Computed values

[PET-OMat-S (machine-learned potential)] Ca2AgIn (P4/mmm): formation energy = -0.40 eV per atom
[PBE0] Al5P2As3 (I-4m2): calculated smallest direct gap = 2.955 eV
[SevenNet-0 (machine-learned potential)] ordered CdS0.4Se0.6 (R-3m): lowest optical phonon at the zone centre (negative if imaginary) = 31.37 cm⁻¹
[HSE] La7In (Fm-3m), uniaxial strain ∥ [110]: +3%: calculated band gap = 0.00 eV
[SevenNet-l3i5+D3(BJ) (machine-learned potential)] 1T-PtS2, ε_biax = +3% in the (10-10) plane (remark: without LO-TO splitting): highest zone-center phonon frequency = 293 cm⁻¹ [observed: PtS2 (P-3m1): highest zone-centre phonon = 343 cm⁻¹ (film, Raman)]
[r²SCAN] K4ZnSb2 (R-3m): mean lattice thermal conductivity at 300 K = 0.911 W/(m K), lattice thermal conductivity across the c axis at 300 K = 0.965 W/(m K), lattice thermal conductivity along the c axis at 300 K = 0.802 W/(m K), mean lattice thermal conductivity at 300 K with a single isotope of each element = 0.913 W/(m K)
[PET-OMat-S (machine-learned potential)] Ta5Ru (Cmmm), uniaxial strain ∥ [100]: +4.5% (remark: without LO-TO splitting): highest zone-center phonon frequency = 191 cm⁻¹
[r²SCAN] CdInGaSe2Te2 (C2), at 4 GPa: longest distance from In to its first shell of neighbours = 2.746 Å, change in volume = -9.675 %
[r²SCAN] AlGeP (Cm) (remark: doubtful): mean electronic relative permittivity = 9.817, long-wavelength refractive index (mean over directions) = 3.133
[r²SCAN] SnSi4O9 (C2): hole mass (harmonic mean over directions) = 2.974 m_e
[HSE] Pb3Mg2S3Se2 (R3m): calculated smallest direct gap = 1.376 eV
[r²SCAN] Hf2OS (P63/mmc): density of states within about 0.2 eV of the Fermi level = 0.323 states/eV per atom